{"formula": "TaRuRhAl", "sg": "I-4m2", "xc": "r²SCAN", "volume [Å³ per atom]": 14.7}
{"formula": "lanthanum nitride (LaN)", "sg": "P6_3/mmc", "measured": "LaN (Fm-3m): volume = 18.62 Å³/atom (diffraction)", "xc": "PBEsol", "volume [Å³ per atom]": 20.9}
{"formula": "MgCdI2", "sg": "P63/mmc", "xc": "PET-OMAD-S (machine-learned potential)", "volume [Å³ per atom]": 38.0}
{"formula": "In2GaAlP3Sb", "sg": "Cm", "case": "(001) in-plane biaxial strain of +1%", "xc": "PBEsol", "volume [Å³ per atom]": 25.0}
{"formula": "In2SbAlAs4", "sg": "R3m", "xc": "r²SCAN", "volume [Å³ per atom]": 28.0}
{"formula": "bismuth selenochloride (BiSeCl)", "sg": "P2_1/m", "xc": "HSE06+D3(BJ)", "volume [Å³ per atom]": 28.5}
{"formula": "Zr6Cr3Ir2Au", "sg": "Cmmm", "xc": "SevenNet-0 (machine-learned potential)", "volume [Å³ per atom]": 17.8}
{"formula": "In5Al", "sg": "C2/m", "xc": "HSE12s", "remark": "doubtful: it relaxed to a cell whose proportions differ from the given one's by over 8%", "volume [Å³ per atom]": 25.1}
{"formula": "CdHgTe2", "sg": "P-4m2", "xc": "PET-OMat-S (machine-learned potential)", "volume [Å³ per atom]": 36.7}
{"formula": "silver aluminum sulfide (AgAlS2)", "sg": "P3m1", "case": "(0001) in-plane biaxial strain of +1.5%", "measured": "unstrained AgAlS2 (P3m1): volume = 18.14 Å³/atom (diffraction)", "xc": "WC", "volume [Å³ per atom]": 18.3}
{"formula": "AlPO2S2", "sg": "P1", "xc": "r²SCAN", "volume [Å³ per atom]": 19.3}
{"formula": "inverse Heusler Mn2RuSn", "sg": "F-43m", "case": "(111) in-plane biaxial strain of -0.5%", "xc": "SevenNet-l3i5 (machine-learned potential)", "volume [Å³ per atom]": 15.5}
{"formula": "Zn2SnSe2S2", "sg": "C2", "xc": "r²SCAN+D3(BJ)", "volume [Å³ per atom]": 23.6}
{"formula": "TiNbSi4", "sg": "P-1", "xc": "MACE-MPA-0 (machine-learned potential)", "volume [Å³ per atom]": 14.6}
{"formula": "WNi", "sg": "Cmcm", "xc": "PBEsol", "volume [Å³ per atom]": 12.9}
{"formula": "Cu3AgCl4", "sg": "I-42m", "case": "(001) in-plane biaxial strain of -0.8%", "xc": "r²SCAN", "volume [Å³ per atom]": 20.8}
{"formula": "Y6Ge3SeS2", "sg": "C2/m", "xc": "PBEsol", "volume [Å³ per atom]": 23.0}
{"formula": "Pt2B", "sg": "P6_3/mmc", "case": "(0001) in-plane biaxial strain of +2.25%", "xc": "PET-OMat-S (machine-learned potential)", "volume [Å³ per atom]": 13.3}
{"formula": "YHBrI", "sg": "P6_3mc", "case": "at a pressure of 2 GPa", "xc": "LDA", "volume [Å³ per atom]": 21.4}
{"formula": "Cs3F2Cl", "sg": "P-3m1", "xc": "PBEsol", "volume [Å³ per atom]": 30.5}
{"formula": "BaCaMgTe3", "sg": "Cmcm", "case": "(100) in-plane biaxial strain of -1.5%", "xc": "r²SCAN", "volume [Å³ per atom]": 34.3}
{"formula": "InAl2P3", "sg": "I-4m2", "xc": "GFN1-xTB (tight binding)", "volume [Å³ per atom]": 23.1}
{"formula": "Ga3AlNAs3", "sg": "Pm", "case": "(001) in-plane biaxial strain of -0.5%", "xc": "r²SCAN", "volume [Å³ per atom]": 19.0}
{"formula": "Sc2O", "sg": "P4/nmm", "xc": "HSE03", "volume [Å³ per atom]": 15.4}